{"formula": "In3AsSe6", "sg": "P-1", "xc": "r2SCAN+rVV10", "rigidity modulus [GPa]": 11, "modulus of elasticity [GPa]": 28}
{"formula": "fergusonite lanthanum orthoniobate", "xc": "r2SCAN+rVV10", "calculated energy gap [eV]": 4.2, "measured": "band gap = 4.35 eV (monoclinic fergusonite, powder, UV-vis diffuse reflectance)"}
{"formula": "Mg4CdS5", "sg": "R3m", "xc": "DFT-r2SCAN", "formation enthalpy [eV atom⁻¹]": -1.5}
{"formula": "Na₄NiO₄", "sg": "P1̄, No. 2", "xc": "r2SCAN+U", "maximum on-site magnetic moment [μ_B]": 1.99, "magnetization [T]": 0.00, "energy of the lowest non-ferromagnetic order relative to the ferromagnetic state [meV per magnetic atom]": -10}
{"formula": "bismuth antimonide", "sg": "R3m, No. 160", "case": "temperature: 300", "xc": "Boltzmann equation in the hybrid HSE06+D3", "remark": "without scattering by electrons, k-mesh untested", "direction-averaged lattice thermal conductivity κ_lat at 300 K from the HSE06 phonon BTE [W/(m·K)]": 7.32, "LTC in the most thermally resistive direction at 300 K from the phonon Boltzmann equation at the HSE06 level [W/(m·K)]": 6.176, "lattice thermal conductivity anisotropy ratio κ_max/κ_min at 300 K (BTE, HSE06)": 1.28}
{"formula": "YCu₂Al", "sg": "Fm3̄m, No. 225", "xc": "DFT-r2SCAN", "calculated energy gap [eV]": 0.0}
{"formula": "Zn₃ScAlO₆", "sg": "R3m, No. 160", "xc": "DFT-r2SCAN", "formation enthalpy [eV atom⁻¹]": -2.5}
{"formula": "Gd5Ru2O12", "sg": "C2/m", "xc": "DFT-r2SCAN", "mean free path above which phonons carry half of the heat at 300 K (Boltzmann transport, r²SCAN) [nm]": 74.4, "4ph scattering rate Γ_4ph normalised by the total rate for heat-carrying modes at 300 K (BTE with r2SCAN force constants) [%]": 3.2}
{"formula": "Ir3Au2", "sg": "R-3m", "case": "(01-12) surface", "xc": "DFT-r2SCAN", "electron work function [eV]": 5.3}
{"formula": "Bi₃AsTe₆", "sg": "R3m, No. 160", "xc": "rev-vdW-DF2", "net magnetization [μB/atom]": 0.0}
{"formula": "Hf₃Si₂", "sg": "P4/mbm, No. 127", "xc": "DFT-r2SCAN", "clean-limit coherence length (r2SCAN) [nm]": 1065, "intrinsic London penetration depth calculated with r²SCAN [nm]": 66, "λ⟨ω²⟩ (r2SCAN) [meV²]": 233, "logarithmic average phonon frequency ω_log [meV]": 17.7}
{"formula": "Mo₂InN", "sg": "P6₃/mmc, No. 194", "xc": "G0W0 from r2SCAN", "G0W0 quasiparticle lifetime of electrons 2 eV above the Fermi level [fs]": 5.2, "G₀W₀ IMFP for 2 eV electrons [nm]": 1.6, "G₀W₀ IMFP for 5 eV electrons [nm]": 0.9, "G0W0 hole lifetime at 2 eV [fs]": 5.8, "hole λ_inel (2 eV, G₀W₀) [nm]": 2.2}
{"formula": "ordered Mg₀.₈Cd₀.₂Se", "sg": "I4̄, No. 82", "xc": "DFT-HSE06", "calculated energy gap [eV]": 3.1}
{"formula": "Cd2Sn2Sb3As", "sg": "C2", "xc": "Boltzmann equation in r2SCAN+rVV10", "remark": "without scattering by electrons", "ratio of the largest to the smallest principal lattice thermal conductivity at 300 K in r2SCAN with van der Waals interactions": 1.09, "smallest principal value of the lattice thermal conductivity tensor at 300 K from r²SCAN with van der Waals interactions [W/(m·K)]": 4.19, "κl,avg (300 K, phonon BTE, r2SCAN) [W/(m·K)]": 4.43}
{"formula": "AgAlGeSe₄", "sg": "I4̄, No. 82", "xc": "r2SCANh, of the electrons alone, at long wavelengths", "birefringence Δn": 0.020, "refractive index": 2.540}
{"formula": "ordered Ge₀.₅Si₀.₅O₂", "sg": "C222₁, No. 20", "xc": "DFT-HSE06", "calculated energy gap [eV]": 6.4}
{"formula": "fluorite cadmium difluoride", "sg": "Fm3̄m, No. 225", "case": "(331) facet", "xc": "DFT-r2SCAN", "surface energy γ [J/m^2]": 0.6}
{"formula": "Cr₄Ti₂O₉", "sg": "Cc, No. 9", "xc": "r2SCAN+U", "ρ_calc [g/cm^3]": 4.91, "E_compound − E_competing phases [meV/atom]": 26}
{"formula": "gallium sesquitelluride", "sg": "Cc, No. 9", "xc": "HSE06+D3", "average volume per atom [Å3/atom]": 30}
{"formula": "Cu₂Al₃", "sg": "P3̄m1, No. 164", "xc": "DFT-r2SCAN", "bulk modulus K [GPa]": 118}
{"formula": "ordered In₀.₈₇₅Ga₀.₁₂₅P", "sg": "F4̄3m, No. 216", "xc": "perturbation theory (r2SCAN)", "AMSET input high-frequency relative permittivity": 9.7}
{"formula": "nickel tantalate", "sg": "P4₂/mnm, No. 136", "case": "(110) facet", "xc": "DFT-r2SCAN", "surface energy γ [J/m^2]": 1.1}
{"formula": "SrZnOSe", "sg": "P63mc", "xc": "DFT-r2SCAN", "largest principal value of the r2SCAN BTE lattice thermal conductivity tensor at 300 K [W/(m·K)]": 5.68}
{"formula": "BaCuTeF", "sg": "P4/nmm, No. 129", "xc": "DFT-HSE06", "calculated energy gap [eV]": 1.9, "measured": "band gap = 2.3 eV"}